Calculated properties

rock-salt AgCl [Fm-3m] by RPBE -> clamped-ion dielectric permittivity ε(∞) 4.53; vs experiment: electronic permittivity 4 (table mostly at 300 K)
half-Heusler CoSbZr [F-43m, No. 216] by vdW-DF2 -> unit-cell edge length a 6.253 angstrom; vs experiment: a = 6.068 Å (half-Heusler)